r2SCAN gives Ba3SrFe2Se9 (space group P3m1) (at 6 GPa) (remark: not the ground state; doubtful) a longest distance from Ba to its first shell of neighbours of 3.626 Å. HSE06 predicts that Nb4Ir4Ga2BiSb (space group I-4) (+2.25% shear strain between [110] and [001]) has a calculated band gap of 1.03 eV. r2SCAN predicts that Ca2VO4 (space group I-42d) (spins alternating (001) planes) has a lattice constant a of 7.767 Å, a lattice constant c of 6.954 Å, a density of 3.089 g/cm³ and a mean distance to the nearest neighbour of 1.943 Å. TM gives Ti₄CN (space group Cmmm, No. 65) (keeping the Hf₄CN lattice) a density of states within about 0.2 eV of the Fermi level of 0.707 states/eV per atom. r2SCAN predicts that Sr₄Zr₃O₁₀ (space group I4/mmm, No. 139) (uniaxially strained by +2% along [110]) has a lattice constant a of 4.171 Å, a lattice constant c of 29.18 Å, a density of 5.131 g/cm³, a mean distance to the nearest neighbour of 2.213 Å, a shortest distance from Zr to its first shell of neighbours of 2.069 Å and a longest distance from Zr to its first shell of neighbours of 2.099 Å. HSE06 predicts that CaHfN₂O₈ (space group P-3, No. 147) (keeping the SrHfN₂O₈ lattice) (remark: doubtful) has a mean electron effective mass of 3.49 m_e. PBEsol+SOC gives Ag₆Pd (space group R-3, No. 148) a density of states within about 0.2 eV of the Fermi level of 0.296 states/eV per atom. r2SCAN predicts that Ba2SnO2Te2 (space group P21/m) has a mean electron effective mass of 0.78 m_e. PBEsol+SOC gives Au₇Co (space group Fm-3m, No. 225) (remark: not the ground state) a density of states within about 0.2 eV of the Fermi level of 0.790 states/eV per atom, a largest spin moment on one atom of 1.847 μB and a largest orbital moment on one atom, in size of 0.160 μB. r2SCAN gives MnCrF₅ (space group C2/c, No. 15) (remark: doubtful) a mean electron effective mass of 1.91 m_e. HSE06 gives B2 germanium telluride a density of states within about 0.2 eV of the Fermi level of 0.505 states/eV per atom and a mean Fermi velocity of 11.30 10⁵ m/s. r2SCAN gives RaMoF6 (space group R-3m) a volume of 15.7 Å³/atom. HSE06 predicts that In3Ga4P4As3 (space group R3m) has a calculated smallest direct gap of 0.939 eV. PBEsol gives W₂MnPtNi₂ (space group P4mm, No. 99) (remark: not the ground state) a formation energy of -0.02 eV/atom. PBEsol predicts that NiFe₂Se₄ (space group C2/m, No. 12) ((001) biaxial strain, ε = -0.75%) has a density of states within about 0.2 eV of the Fermi level of 0.769 states/eV per atom, a spin polarisation near the Fermi level of 5.19 %, a largest spin moment on one atom of 0.702 μB, an energy relative to the unstrained cell of 1.048 meV/atom and a mean in-plane stress, positive in tension of -1.478 GPa. PBE0-1/3 gives CrBr₂ (chromium(II) bromide) (space group C2/m, No. 12) a calculated band gap of 4.94 eV. r2SCAN-L predicts that Gd₂MoO₂ (space group I4/mmm, No. 139) has a net magnetic moment of 3.58 μB/atom. PBEsol predicts that MnHg3Se4 (space group P-43m) (+1% biaxial strain in the (111) plane) has a lattice constant a of 6.064 Å, a density of 7.244 g/cm³, a mean distance to the nearest neighbour of 2.563 Å, a shortest distance from Mn to its first shell of neighbours of 2.497 Å, a longest distance from Mn to its first shell of neighbours of 2.504 Å and a strain normal to the (111) plane of -0.973 %. When TiS (P63/mmc) is measured, the volume is 15.18 Å³/atom (diffraction). PBEsol gives TiS (titanium monosulfide) (space group P6₃/mmc, No. 194) a volume of 14.3 Å³/atom. DSH predicts that CsPbInCl6 (space group P312) (+1.5% biaxial strain in the (0001) plane, other dimensions held) has a calculated smallest direct gap of 6.722 eV. PBEsol predicts that Zn6SSeTe4 (space group P3m1) has a formation energy of -0.47 eV/atom. LDA (VWN) predicts that PtPdSi₂ (space group Fm-3m, No. 225) has a calculated band gap of 0.00 eV. PET-MAD-S 1.6 (machine-learned potential) gives In₆PAs₂Sb₃ (space group P1, No. 1) (remark: without LO-TO splitting) a highest zone-center phonon frequency of 292 cm-1. r2SCAN gives Pb₃TaZr₂O₉ (space group P-3m1, No. 164) a density of 8.868 g/cm³, a mean distance to the nearest neighbour of 2.199 Å, a lattice constant a of 5.841 Å, a lattice constant c of 7.155 Å and a mean distance from the Zr site to its 6 nearest neighbours of 2.099 Å. HSE12s gives MgSc2Fe (space group P4/mmm) (remark: without LO-TO splitting) a highest zone-center phonon frequency of 295 cm-1. Experiment gives Kr (solid, Fm-3m) at ambient pressure a band gap of 11.6 eV (single crystal). rVV10 gives Kr (krypton) (space group Fm-3m, No. 225) (pressure: 8 GPa) a calculated smallest direct gap of 7.389 eV. MEAM (force field) gives MnCoNi₂ (space group Pmmm, No. 47) a volume of 11.3 Å³/atom. HISS gives Hg₄PbTe₅ (space group R-3m, No. 166) (keeping the Cd₄PbTe₅ lattice) a calculated band gap of 0.00 eV. In experiments on SrSnO3 (Pnma) at ambient pressure, the volume is 13.07 Å³/atom (diffraction). HSE06 gives tetragonal strontium stannate (pressure: 1.5 GPa) a volume of 13.1 Å³/atom. vdW-DF predicts that 1T-niobium disulfide (uniaxially strained by -1% along [11-20]) has a density of states within about 0.2 eV of the Fermi level of 0.616 states/eV per atom and a mean Fermi velocity of 4.338 10⁵ m/s. PET-OMat-S (machine-learned potential) gives Co₃NiCu₂ (space group P4mm, No. 99) ((001) biaxial strain, ε = +1%) a volume of 11.2 Å³/atom. As measured, N2 (Pa-3) has an optical gap of 8.5 eV (film, 6 K, VUV absorption). HSE06+D3 predicts that N (space group P42/mnm) (at 2 GPa) has a calculated band gap of 8.38 eV.